{"formula": "trigonal Ag3BiInNi", "sg": "P3m1, trigonal", "xc": "PET-OMat-S (machine-learned potential)", "elastic constant C11 [GPa]": 110.6, "elastic constant C12 [GPa]": 79.67, "elastic constant C13 [GPa]": 56.08, "elastic constant C33 [GPa]": 72.22, "elastic constant C44 [GPa]": 12.07}
{"formula": "rhombohedral AuO3V", "sg": "R-3, rhombohedral", "xc": "PBEsol", "remark": "doubtful: the cell is unstable against strain in DFT", "elastic constant C11 [GPa]": 198.3, "elastic constant C12 [GPa]": 139.2, "elastic constant C13 [GPa]": 97.85, "elastic constant C33 [GPa]": 154.6, "elastic constant C44 [GPa]": -30.82}
{"formula": "Ga4AlPN6", "sg": "R3", "case": "on the lattice of Ga4AlBN6", "xc": "PBEsol", "elastic constant C11 [GPa]": 347.7, "elastic constant C12 [GPa]": 172.2, "elastic constant C13 [GPa]": 188.6, "elastic constant C33 [GPa]": 453.1, "elastic constant C44 [GPa]": -59.52}
{"formula": "rhombohedral P2S2Se", "sg": "R-3m, rhombohedral", "xc": "PET-OMat-S+D3(BJ) (machine-learned potential)", "elastic constant C11 [GPa]": 20.72, "elastic constant C12 [GPa]": 97.18, "elastic constant C13 [GPa]": 18.88, "elastic constant C33 [GPa]": 36.44, "elastic constant C44 [GPa]": 10.49}
{"formula": "tetragonal NiV2", "sg": "I4/mmm, tetragonal", "xc": "r2SCAN", "remark": "doubtful: the cell is unstable against strain in DFT", "elastic constant C11 [GPa]": 225.9, "elastic constant C12 [GPa]": 257.7, "elastic constant C13 [GPa]": 158.5, "elastic constant C33 [GPa]": 293.6, "elastic constant C44 [GPa]": 48.00}
{"formula": "rhombohedral Al4CoCuTa2", "sg": "R-3m, rhombohedral", "xc": "SevenNet-0 (machine-learned potential)", "elastic constant C11 [GPa]": 24.02, "elastic constant C12 [GPa]": 344.4, "elastic constant C13 [GPa]": 95.49, "elastic constant C33 [GPa]": 332.5, "elastic constant C44 [GPa]": 2.93}
{"formula": "B2 RhTi", "sg": "Pm-3m", "xc": "r2SCAN", "remark": "doubtful: the cell is unstable against strain in DFT", "elastic constant C11 [GPa]": 151.8, "elastic constant C12 [GPa]": 229.0, "elastic constant C44 [GPa]": 60.15}
{"formula": "hexagonal CrMoN4Ta2", "sg": "P-6m2, hexagonal", "xc": "SevenNet-l3i5 (machine-learned potential)", "elastic constant C11 [GPa]": 387.3, "elastic constant C12 [GPa]": 199.4, "elastic constant C13 [GPa]": 237.7, "elastic constant C33 [GPa]": 566.8, "elastic constant C44 [GPa]": -1.74}
{"formula": "cubic Cu12W", "sg": "Im-3, cubic", "xc": "SevenNet-l3i5 (machine-learned potential)", "elastic constant C11 [GPa]": 228.0, "elastic constant C12 [GPa]": 109.6, "elastic constant C44 [GPa]": -25.88}
{"formula": "In2O2Te", "sg": "I4/mmm", "xc": "SevenNet-0 (machine-learned potential)", "remark": "doubtful: the cell is unstable against strain in DFT", "elastic constant C11 [GPa]": 123.0, "elastic constant C12 [GPa]": 102.9, "elastic constant C13 [GPa]": 37.00, "elastic constant C33 [GPa]": 78.48, "elastic constant C44 [GPa]": -21.98}
{"formula": "tetragonal MnC4N6 (manganese dicyanamide)", "sg": "P42/mnm, tetragonal", "xc": "r2SCAN", "remark": "not the ground state", "elastic constant C11 [GPa]": 18.95, "elastic constant C12 [GPa]": 22.11, "elastic constant C13 [GPa]": 38.34, "elastic constant C33 [GPa]": 165.5, "elastic constant C44 [GPa]": 4.23, "largest spin moment on one atom [μB]": 4.500, "measured": "MnC4N6 (Pnnm): ordered moment 4.61 μB (for Mn, neutron powder diffraction)"}
{"formula": "cubic CdZn7", "sg": "Fm-3m, cubic", "xc": "MACE-MPA-0 (machine-learned potential)", "elastic constant C11 [GPa]": 89.88, "elastic constant C12 [GPa]": 45.88, "elastic constant C44 [GPa]": -3.09}
{"formula": "trigonal Au2F6Ti", "sg": "P-31m, trigonal", "xc": "r2SCAN", "remark": "doubtful: the cell is unstable against strain in DFT", "elastic constant C11 [GPa]": 66.50, "elastic constant C12 [GPa]": 57.43, "elastic constant C13 [GPa]": 74.93, "elastic constant C33 [GPa]": 184.7, "elastic constant C44 [GPa]": -30.07}
{"formula": "cubic Ag2AlTi", "sg": "Fm-3m, cubic", "xc": "SevenNet-0 (machine-learned potential)", "elastic constant C11 [GPa]": 109.4, "elastic constant C12 [GPa]": 121.0, "elastic constant C44 [GPa]": 37.55}
{"formula": "cubic AuCuSb", "sg": "F-43m, cubic", "xc": "PET-OMat-S (machine-learned potential)", "elastic constant C11 [GPa]": 75.20, "elastic constant C12 [GPa]": 88.92, "elastic constant C44 [GPa]": -6.95}
{"formula": "trigonal Al9In3N2", "sg": "P-3m1, trigonal", "xc": "PET-MAD-S 1.6 (machine-learned potential)", "remark": "doubtful: the cell is unstable against strain in DFT", "elastic constant C11 [GPa]": 68.60, "elastic constant C12 [GPa]": 96.91, "elastic constant C13 [GPa]": 65.30, "elastic constant C33 [GPa]": 102.4, "elastic constant C44 [GPa]": 25.51}
{"formula": "Ca2SnSiP4", "sg": "I-4", "xc": "PET-OMAD-S (machine-learned potential)", "elastic constant C11 [GPa]": 127.2, "elastic constant C12 [GPa]": 53.31, "elastic constant C13 [GPa]": 37.88, "elastic constant C33 [GPa]": 33.34, "elastic constant C44 [GPa]": 16.50}
{"formula": "tetragonal Cu4GaMnSnZn", "sg": "P4/mmm, tetragonal", "xc": "MACE-MPA-0 (machine-learned potential)", "elastic constant C11 [GPa]": 155.6, "elastic constant C12 [GPa]": 46.30, "elastic constant C13 [GPa]": 93.23, "elastic constant C33 [GPa]": 119.0, "elastic constant C44 [GPa]": 45.71}
{"formula": "tetragonal Al2CaTe4", "sg": "P-42m, tetragonal", "xc": "LDA", "elastic constant C11 [GPa]": 38.18, "elastic constant C12 [GPa]": 36.96, "elastic constant C13 [GPa]": 19.42, "elastic constant C33 [GPa]": 35.77, "elastic constant C44 [GPa]": -4.41}
{"formula": "LuV2", "sg": "P6/mmm", "xc": "SevenNet-l3i5 (machine-learned potential)", "elastic constant C11 [GPa]": -330.9, "elastic constant C12 [GPa]": 576.9, "elastic constant C13 [GPa]": 66.30, "elastic constant C33 [GPa]": 167.3, "elastic constant C44 [GPa]": 34.21}
{"formula": "tetragonal H5InNa2", "sg": "P4/mmm, tetragonal", "xc": "PBEsol", "remark": "doubtful: the cell is unstable against strain in DFT", "elastic constant C11 [GPa]": 37.92, "elastic constant C12 [GPa]": 1.00, "elastic constant C13 [GPa]": 9.17, "elastic constant C33 [GPa]": 76.39, "elastic constant C44 [GPa]": -10.76}
{"formula": "tetragonal Nb7V", "sg": "P4/mmm, tetragonal", "xc": "PET-OMat-S (machine-learned potential)", "elastic constant C11 [GPa]": 172.5, "elastic constant C12 [GPa]": 186.4, "elastic constant C13 [GPa]": 144.9, "elastic constant C33 [GPa]": 216.1, "elastic constant C44 [GPa]": -7.27}
{"formula": "cubic CoNi2Sn", "sg": "F-43m, cubic", "xc": "PET-OMat-S (machine-learned potential)", "elastic constant C11 [GPa]": 145.1, "elastic constant C12 [GPa]": 164.2, "elastic constant C44 [GPa]": 101.4}
{"formula": "tetragonal CdSnTe4Zn2", "sg": "I-4, tetragonal", "xc": "PET-MAD-S 1.6 (machine-learned potential)", "elastic constant C11 [GPa]": 49.55, "elastic constant C12 [GPa]": 34.69, "elastic constant C13 [GPa]": 33.52, "elastic constant C33 [GPa]": 40.17, "elastic constant C44 [GPa]": -3.90}